First-principles data

We ran DFT (LDA) on a sheet of BiSbTe3 (+2% biaxial strain in its plane) and found that its calculated band gap is 0.55 eV.
We ran DFT-r2SCAN on Mg₃Ni₄Si₃ in Pm (with the lattice vectors of Ni₄Cd₃Si₃) and found that its calculated band gap is 0.00 eV.
We ran SevenNet-0 (machine-learned potential) on fcc gold and found that its mean atomic volume is 18.1 Å³/atom. Measurements on it find a volume of 16.96 Å³/atom (diffraction).
When GeSi₃C₃Sn in Pm is calculated with DFT (LDA), the DOS within ~0.4 eV of E_F is 0.091 states/eV per atom.
When VWZr₂O₈ in Cmmm is calculated with DFT (LDA), the DOS within ~0.4 eV of E_F is 0.530 states/eV per atom, the spin polarisation in the vicinity of the Fermi level is 45.66 % and the largest on-site spin moment is 2.131 μB.
We ran DFT-PBE on an atomically thin sheet of cadmium difluoride (CdF₂) (uniaxial Δa/a_0 = +3.2%, with a the shortest lattice vector) and found that its average nearest-neighbor distance ⟨d_NN⟩ is 2.252 angstrom, its thickness between the outermost atoms is 1.958 angstrom, its minimum distance from F to its nearest neighbors is 2.252 angstrom, its distance from fluorine to the furthest atom in its first coordination sphere is 2.304 angstrom and its in-plane transverse strain is -1.170 %.
We ran PET-OMAD-S (machine-learned potential) on In₅P₃AsSb in R3m and found that its bulk modulus K is 55 GPa.
We ran LDA+U on titanium orthosilicate (TiSiO₄) in F-43m and found that its mean atomic volume is 20.6 Å³/atom.
We ran PET-OMat-S (machine-learned potential) on elemental manganese (Mn) in Im-3m (remark: not the ground state) and found that its elastic stiffness coefficient c11 is 108.6 GPa, its elastic stiffness coefficient c12 is 114.0 GPa and its elastic stiffness coefficient c44 is 109.9 GPa.
When ordered Mg₀.₇₅Cd₀.₂₅F₂ in C2/m is calculated with DFT-PBEsol, the average nearest-neighbor distance at the 6-coordinate Cd site is 2.214 angstrom.
When TaW2N3 in Cm is calculated with DFT-r2SCAN, the average nearest-neighbor distance at the 6-coordinate W site is 2.210 angstrom.
When trisodium thioantimonite (Na₃SbS₃) in R3c is calculated with HSE06@PBE, the calculated minimum direct band gap is 3.477 eV.
We ran DFT-PBEsol on GeSiCSn in Pmm2 and found that its mean atomic volume is 18.1 Å³/atom.
We ran DFT-PBEsol on CoIr₃ in Cmmm ((001)-plane biaxial strain: +2.25%) and found that its lattice parameter a is 5.427 angstrom, its b is 7.657 angstrom, its unit-cell edge length c is 2.647 angstrom, its theoretical density is 19.19 g/cm^3, its average nearest-neighbor distance ⟨d_NN⟩ is 2.647 angstrom and its minimum distance from Co to its nearest neighbors is 2.647 angstrom.
When MnP-type NiSi in Pnma (at 1.5 GPa) is calculated with DFT-PBE, the DOS within ~0.2 eV of E_F is 0.256 states/eV per atom.
We ran WC on scandium orthoaluminate (ScAlO₃) in Cc and found that its hole effective mass (harmonic mean over directions) is 2.747 m₀.
When AlVHfC in P-6m2 (P3m1 chemical order, 0% hetero-pairs) is calculated with DFT-PBE, the ΔH_f is -0.54 eV/atom.
We ran SevenNet-0 (machine-learned potential) on Al₄PAs₂Sb in P3m1 and found that its mean atomic volume is 24.3 Å³/atom.
When bcc Fe in Im-3m is calculated with DFT-PBE, the DOS within ~0.2 eV of E_F is 0.959 states/eV per atom, the Fermi velocity averaged over the Fermi surface is 4.005 10⁵ m/s, the spin polarisation in the vicinity of the Fermi level is 47.54 %, the Voigt–Reuss–Hill shear modulus is 87.84 GPa, the aggregate Young's modulus Y (VRH) is 229.1 GPa and the elastic stiffness coefficient c11 is 283.1 GPa. Measurements on Fe (Im-3m) find a shear modulus of 83 GPa (bcc), a Young's modulus of 197 GPa (bcc) and a C11 of 237 GPa (α, single crystal).
We ran DFT-PBEsol on CuFeLi₂O₄ in I-4m2 (ε_[001] = -0.5%, uniaxial) and found that its lattice parameter a is 4.037 angstrom, its unit-cell edge length c is 8.242 angstrom, its theoretical density is 4.878 g/cm^3, its average nearest-neighbor distance ⟨d_NN⟩ is 1.941 angstrom, its minimum distance from Fe to its nearest neighbors is 1.834 angstrom and its distance from iron to the furthest atom in its first coordination sphere is 2.019 angstrom.
We ran GFN1-xTB (tight binding) on an atomically thin sheet of tungsten(IV) selenide (WSe₂) and found that its effective mass of electrons is 0.47 m₀.
When AlGa₅As₆ in Cm is calculated with SevenNet-0 (machine-learned potential), the bulk modulus K is 60 GPa.
We ran DFT-PBEsol on ordered Mg₀.₅Cd₀.₅Te in P3m1 ((0001)-plane biaxial strain: +1.5%) and found that its lattice parameter a is 4.644 angstrom, its unit-cell edge length c is 7.369 angstrom, its theoretical density is 4.728 g/cm^3, its average nearest-neighbor distance ⟨d_NN⟩ is 2.808 angstrom, its minimum distance from Mg to its nearest neighbors is 2.802 angstrom and its distance from magnesium to the furthest atom in its first coordination sphere is 2.807 angstrom.
When L1₁-ordered CuPt (ε_[0001] = +2%, uniaxial) is calculated with DFT-PBE, the average strain perpendicular to the loading direction is -0.480 %.